Calculated properties

| Crystal | Symmetry | System | observed | Functional | Result |
|---|---|---|---|---|---|
| CoSrSO2 | P4/mmm | - | - | GGA-PBE | unit cell dimension a 3.943 Å; lattice parameter c 4.708 Å; ρ_calc 4.777 g cm⁻³; ⟨dNN⟩ 2.212 Å |
| ilmenite-type manganese metagermanate | R-3 | - | - | rev-vdW-DF2+U | electron band mass 0.31 m_0 |
| MgZn7O8 | Pm | - | - | GGA-PBE | hole effective mass (harmonic mean over directions) 0.545 m_0 |
| TaTiSe4 | P-3m1 | - | - | rev-vdW-DF2 | atomic volume 22 Å3/atom |
| tungsten diselenide | - | ultrathin sheet | - | PW91 | mean 2D Young's modulus 114.7 N/m |
| BiSrO2I | Cmcm | ε_[100] = -0.5%, uniaxial | - | GGA-PBEsol | longest center-to-vertex distance in the Sr coordination polyhedron 2.463 Å; avg. transverse strain εT 0.139 % |
| Ge3Si | P-4m2 | -2% biaxial strain in the (100) plane | - | rVV10 | lowest Γ-point phonon frequency excluding acoustic modes (imaginary reported as negative) 80.29 cm^-1 |
| Zn3S2Se | P3m1 | +2.4% biaxial strain in the (11-20) plane | - | Stillinger-Weber (force field) | total energy per atom referenced to zero strain 9.001 meV atom⁻¹; mean in-plane stress (negative in compression) 2.829 GPa |
| ZrTiN2 | P4/mmm | - | - | PET-OMat-S (machine-learned potential) | lowest Γ-point phonon frequency excluding acoustic modes (imaginary reported as negative) 216.4 cm^-1 |
| MoWO6 | P4mm | (001) biaxial strain, ε = -2% | - | DFT-LDA | theoretical band gap Eg 0.0 eV |
| gallium(III) phosphide | - | (110) biaxial strain, ε = -2% | - | GGA-PBEsol | lowest Γ-point phonon frequency excluding acoustic modes (imaginary reported as negative) 364.3 cm^-1 |
| Ta3SiC4 | P-43m | - | - | CHGNet 0.3.0 (machine-learned potential) | atomic volume 13 Å3/atom |
| NiSBr | - | ultrathin sheet, in the CrSBr lattice | - | r²SCAN | electronic density of states near the Fermi level (within about 0.2 eV) 0.574 states/eV per atom |
| C2GeSi5 | Cmm2 | - | - | GGA-PBEsol | electronic density of states near the Fermi level (within about 0.2 eV) 0.085 states/eV per atom |
| NbTiC2 | P4/mmm | - | - | r²SCAN | atomic volume 11 Å3/atom |
| GaAlS3 | Cm | - | - | PBE+D3 | theoretical band gap Eg 1.3 eV |
| Al4TeSe2S | P3m1 | +1.5% biaxial strain in the (0001) plane, other dimensions held | - | PBE+D2 | theoretical Eg (direct) 1.352 eV |
| willemite-II silicon nitride | - | pressurized to 15 GPa | Si3N4 (cubic spinel, Fd-3m) at ambient pressure: band gap 4.8 eV (powder, soft X-ray absorption and emission spectroscopy) | r²SCAN | theoretical Eg (direct) 5.091 eV |
| CoMo2 | Fm-3m | pressurized to 8 GPa | - | AM05 | atomic volume 15 Å3/atom |
| Ga8P7Sb | Cm | +4.5% [010] uniaxial strain, lateral dimensions fixed | - | HSE06@PBE | theoretical band gap Eg 0.9 eV |
| wurtzite zinc(II) selenide | P63mc | - | ZnSe (F-43m): Poisson's ratio 0.28 (polycrystal, CVD), longitudinal speed of sound 4.58 km/s, transverse speed of sound 2.46 km/s, Debye temperature 271 K (calorimetric, extrapolated to 0 K) | GGA-PBEsol | elastic tensor component C33 124.3 GPa; elastic tensor component C44 23.32 GPa; Poisson's ratio νH in the Hill approximation 0.312; polycrystalline longitudinal elastic wave velocity vl 4.389 km s⁻¹; isotropic aggregate VS 2.293 km s⁻¹; θD from elastic constants 270.8 K |
| MoHfS5 | I4mm | - | - | DFT-LDA | theoretical band gap Eg 0.0 eV |
| ScNO4 | I-4 | - | - | GGA-PBEsol | atomic volume 10 Å3/atom |
| AlGaAs2 | P4/mmm | - | - | SevenNet-l3i5 (machine-learned potential) | arithmetic mean of the Voigt and Reuss shear moduli 27.30 GPa; Hill-averaged Young's modulus 73.50 GPa; elastic tensor component C11 111.0 GPa; elastic tensor component C12 74.99 GPa; elastic tensor component C13 49.29 GPa; elastic tensor component C33 148.9 GPa |